Computed values

Au2Te2Se, atomically thin sheet, lattice parameters set to Bi2Te2Se values by DFT (LDA) -> work function Φ 5.04 eV
InAlO3 in P63/mmc, No. 194 by PET-OMat-S (machine-learned potential) (remark: without LO-TO splitting) -> highest-frequency Γ mode without LO–TO splitting 743 cm^-1
In3B5As8 in Pm, No. 6 by DFT-PBE -> atomic volume 19.6 Å^3/atom
NASICON-type RbSn2P3O12, ε_[0001] = -0.8%, uniaxial by DFT-PBEsol (remark: doubtful) -> harmonic average of the effective mass of holes over crystal directions 5.964 m_e
rock-salt lead telluride in Fm-3m, No. 225 by PET-MAD-S 1.6 (machine-learned potential) (remark: without LO-TO splitting) -> highest-frequency Γ mode without LO–TO splitting 34 cm^-1 [lab value: highest zone-centre phonon = 31.7 cm⁻¹ (a transverse optical mode, at 300 K)]
AgTlTe in Pnma, No. 62, +1.6% (001) biaxial strain, out-of-plane dimension fixed by DFT-PBE (remark: doubtful) -> CBM effective mass 0.19 m_e
Cu2CdSnO4 in P-3m1, No. 164 by HSEsol -> largest local spin magnetic moment μ_spin 0.204 μB
Sc2SeTe2, atomically thin sheet by PET-OMat-S (machine-learned potential) (remark: without LO-TO splitting) -> highest-frequency Γ mode without LO–TO splitting 258 cm^-1
RbMg2AsS in I-4m2, No. 119 by mBJ+SOC -> CBM effective mass 0.27 m_e
YPaO4 in I41/amd, +4.5% biaxial strain in the (001) plane, other dimensions held by DFT-r2SCAN -> theoretical direct band gap 2.876 eV
CsKAgSbCl6 in P42/mmc, No. 131 by DFT-PBE -> theoretical energy gap 0.00 eV
K2Na2OCl2 in I4/mmm, No. 139 by DFT-PBEsol -> atomic volume 25.8 Å^3/atom
Ti3VSi4 in Pmmm, +1.2% uniaxial strain along [100] by DFT-PBEsol -> density of states N(E) averaged over approximately EF ± 0.2 eV 0.644 states/eV per atom, σ (uniaxial, tension positive) 1.696 GPa
bcc barium by optB88-vdW -> density of states N(E) averaged over approximately EF ± 0.2 eV 1.245 states/eV per atom, Fermi velocity averaged over the Fermi surface 3.988 10⁵ m/s, shear modulus (VRH average) 6.11 GPa, Young's modulus E in the Hill approximation 15.03 GPa, second-order elastic constant C11 12.70 GPa, second-order elastic constant C12 7.56 GPa [lab value: shear modulus = 4.8 GPa (bcc (A2), 298 K), Young's modulus = 12.8 GPa (A2, 298 K), C11 = 12.6 GPa (single crystal), C12 = 8 GPa (single crystal)]
cubic strontium titanate in Pm-3m, No. 221, ε_biax = -0.75% in the (001) plane by rigid-ion Morse (force field) -> atomic volume 12.0 Å^3/atom [lab value: unstrained SrTiO3 (Pm-3m): volume = 11.91 Å³/atom (diffraction)]
W3SnS5Se3 in P3m1, No. 156, ε_[11-20] = -4.5%, uniaxial by optB88-vdW -> density of states N(E) averaged over approximately EF ± 0.4 eV 0.180 states/eV per atom